{"compound": "TiAu₂", "space_group": "I4/mmm, #139", "method": "PBE", "lattice constant a [Å]": 3.463, "lattice constant c [Å]": 8.615, "measured": "a = 3.419 Å"}
{"compound": "TmAu₂", "space_group": "I4/mmm, #139", "method": "RPBE", "lattice constant a [Å]": 3.742, "lattice constant c [Å]": 9.074, "measured": "a = 3.648, c = 8.9 Å (MoSi2 type)"}
{"compound": "Cs2CdSn3Se8", "space_group": "P212121", "method": "r2SCAN", "lattice constant a [Å]": 8.052, "lattice constant b [Å]": 13.149, "lattice constant c [Å]": 18.746, "measured": "a = 7.934, b = 12.734, c = 18.539 Å (293 K, diffraction, on the paper's own axes)"}
{"compound": "chalcopyrite CuInS₂", "method": "PBEsol", "lattice constant a [Å]": 5.485, "lattice constant c [Å]": 11.042, "measured": "a = 5.528, c = 11.08 Å (chalcopyrite, 298 K)"}
{"compound": "Be", "space_group": "P6₃/mmc, #194", "method": "HSE06+D3", "lattice constant a [Å]": 2.217, "lattice constant c [Å]": 3.482, "measured": "a = 2.286, c = 3.587 Å (hcp, single crystal, 293 K, 99.0% Be, X-ray diffraction)"}
{"compound": "Hf₂SnC MAX phase", "space_group": "P6₃/mmc, #194", "method": "revPBE", "lattice constant a [Å]": 3.353, "lattice constant c [Å]": 14.628, "measured": "a = 3.321, c = 14.37 Å (211 MAX phase, hexagonal, powder, 300 K, energy-dispersive synchrotron XRD)"}
{"compound": "Ga2SnGeS6", "space_group": "Fdd2", "method": "optB88-vdW", "lattice constant a [Å]": 7.268, "lattice constant b [Å]": 45.546, "lattice constant c [Å]": 11.687, "measured": "a = 7.229, b = 45.366, c = 11.607 Å (298 K, diffraction, on the paper's own axes)"}
{"compound": "scheelite-type BaMoO₄", "method": "r²SCAN+rVV10", "lattice constant a [Å]": 5.586, "lattice constant c [Å]": 12.656, "measured": "a = 5.56, c = 12.76 Å (scheelite)"}